Computed values

MgSn2GeO4 (space group Pm); r2SCAN+rVV10; volume: 16.2 Å³/atom
Rb2LiAu3 (space group P-3m1, No. 164); PBE; volume: 33.7 Å³/atom
TiGeO4 (space group I41md); MACE-MPA-0 (machine-learned potential); volume: 10.2 Å³/atom
MgCdSSe (space group P3m1); MACE-MPA-0+D3(BJ) (machine-learned potential); volume: 25.6 Å³/atom
Cd2Zn2SSe3 (space group Pm, No. 6); PBEsol; volume: 24.4 Å³/atom
Pb4S2SeTe (space group P2/m, No. 10); PBEsol; volume: 29.5 Å³/atom
HfZr2TiO8 (space group I-4, No. 82); r²SCAN; volume: 11.0 Å³/atom
Sb2S3 (space group P-3m1, No. 164); LDA; volume: 23.7 Å³/atom; vs expt.: Sb2S3 (Pnma): volume = 24.33 Å³/atom (225 K, diffraction)
HfSTe (space group P3m1); PBE+D3(BJ); volume: 25.1 Å³/atom
AlGa3Sb3Bi (space group Pmm2, No. 25); PET-MAD-S 1.6 (machine-learned potential); volume: 29.8 Å³/atom
monoclinic AlNbO4 (space group C2/m); PBEsol; volume: 11.7 Å³/atom
AgPTe3 (space group C2/m); PET-OMat-S (machine-learned potential); volume: 29.7 Å³/atom
HgP4 (space group P21/c); PBEsol; volume: 20.8 Å³/atom
InGaAsSb (space group Pmm2, No. 25); r²SCAN; volume: 28.7 Å³/atom
corundum-type In2O3 (space group R-3c, No. 167); PBE; volume: 13.2 Å³/atom; vs expt.: volume = 12.61 Å³/atom (diffraction)
TaVN2 (space group P3m1, No. 156); PET-MAD-S 1.6 (machine-learned potential); volume: 11.7 Å³/atom
GeSi2 (space group I-4m2); GFN1-xTB (tight binding); volume: 22.7 Å³/atom
Zr2NbC3 (space group Immm, No. 71); PET-MAD-S 1.6 (machine-learned potential); volume: 12.4 Å³/atom
CrB-type YSi; PET-OMAD-S (machine-learned potential); volume: 21.0 Å³/atom
InGaSbP (space group R3m, No. 160); r²SCAN; volume: 27.2 Å³/atom
LaNiSi2 (space group Cmcm, No. 63); PBEsol; volume: 17.5 Å³/atom
PdFe (space group R-3m, No. 166); PBE; volume: 14.0 Å³/atom
Cd3Ag3In2 (space group Fmmm, No. 69); r²SCAN; volume: 20.2 Å³/atom
TiIrO4 (space group Cmmm); SevenNet-l3i5 (machine-learned potential); volume: 10.9 Å³/atom